Q: What does optB88-vdW give for a neutral vacancy on the germanium sublattice (site 6 of 9) in Ge9Si (space group Cm, #8) (30-atom cell) (remark: doubtful)?
A: The net magnetic moment of the simulation cell (spin only) is 0.218 Bohr magnetons and the maximum site-projected spin moment is 0.024 Bohr magnetons.

Q: What does DFT (PBEsol) give for a neutral vacancy on the tellurium sublattice in O6TeZn3 (space group R3, #146) (40-atom cell)?
A: The net magnetic moment of the simulation cell (spin only) is 6 Bohr magnetons and the maximum site-projected spin moment is 0.521 Bohr magnetons.

Q: What does DFT (PBEsol) give for the aluminum indium gallium nitride AlIn2Ga9N12 (space group P31m, #157)?
A: The calculated density is 6.113 g cm⁻³, the mean nearest-neighbour distance is 1.946 Å, the cell length a is 5.597 Å, the cell parameter along the c axis is 10.53 Å, the mean nearest-neighbour (NN) distance of indium for a coordination number of 4 is 2.107 Å and the mean nearest-neighbour (NN) distance of aluminum for a coordination number of 4 is 1.879 Å.

Task: estimate the DFT-LDA result for the (10-10) surface plane of sodium lithium hydride NaLi2H3 (space group P-3m1, #164) (13.1 Å film).
Answer: conduction band minimum below the vacuum level 1.39 eV

Q: What does DFT (PBEsol) give for a (110) film of NaYAgIn (about 8 Å thick)?
A: The calculated VBM–CBM gap is 0.00 eV.

Task: estimate the DFT-LDA result for the zinc telluride ZnTe.
Answer: atomic volume 27.3 Å^3/atom
In experiments on it, the volume is 28.08 Å³/atom (diffraction).

Task: estimate the DFT (PBE) result for a neutral vacancy on the vanadium sublattice in vanadium nickel silicide VNiSi (space group F-43m, #216) (24-atom cell).
Answer: mean radial displacement of the defect's first coordination shell (positive outward) 0.066 Å and maximum atomic displacement in the host lattice 0.066 Å

Q: What does DFT (PBE) give for the GeSiSn2(11-20) surface (space group P3m1, #156) (8.6 Å film, hydrogen-capped)?
A: The calculated minimum direct band gap is 0.915 eV.